Simulation summary

trigonal BeZnS₂ [P3m1, no. 156] by PET-MAD-S 1.6 (machine-learned potential) → bulk elastic modulus 83 GPa
tetragonal NaMgSb [P4/nmm, no. 129] by PET-OMAD-S (machine-learned potential) → bulk elastic modulus 27 GPa
trigonal Y₃Ag₂Ir [P-3m1, no. 164] by GGA-PBEsol → bulk elastic modulus 96 GPa
rock-salt CaTe by LDA → bulk elastic modulus 45 GPa [measured: bulk modulus 42 GPa (powder)]